We ran MS2 on rosiaite-type manganese antimonate and found that its magnetic moment is 0.56 μB/atom. As measured, it has a saturation moment per atom of 0.5444 μB (powder, in a saturating field, 2.4 K, pulsed-field magnetisation up to 25 T).
When FeIrMnGa [F4̄3m, No. 216] is calculated with HSE06, the magnetic moment is 1.98 μB/atom.
When ScTi₂FeO₆ [R3, No. 146] is calculated with r2SCAN, the magnetic moment is 0.30 μB/atom.
When Hf₂VS₂Se₄ [P3̄m1, No. 164] (+0.8% [0001] uniaxial strain) is calculated with LDA, the magnetic moment is 0.12 μB/atom.
When rhombohedral erbium oxyfluoride is calculated with DD-r2SCANH, the magnetic moment is 1.00 μB/atom.
We ran HSE12s on MnIr₂Ga₄ [R3̄m, No. 166] and found that its magnetic moment is 0.53 μB/atom.
When H₂V₂O₅ [C2/m, No. 12] ((001) in-plane biaxial strain of +2.4%) is calculated with OFR2, the magnetic moment is 0.22 μB/atom.
We ran PBEsol on CaFe₂Si₂ [I4/mmm, No. 139] (-2% [001] uniaxial strain) and found that its magnetic moment is 0.20 μB/atom.
When Fe₇Co₂ [P3̄m1, No. 164] ((0001) in-plane biaxial strain of +1%) is calculated with r2SCAN, the magnetic moment is 2.44 μB/atom.
When Na₂Fe₂OSe₂ [I4/mmm, No. 139] (moments aligned in the same direction) is calculated with r2SCAN, the magnetic moment is 1.14 μB/atom.
We ran PBEsol+SOC on Co₂PtPd [Pmmm, No. 47] (lattice fixed to that of Co₂PtCu) and found that its magnetic moment is 1.04 μB/atom.
When Mn₂PtPdNi₂ [P4/mmm, No. 123] is calculated with r2SCAN, the magnetic moment is 1.68 μB/atom.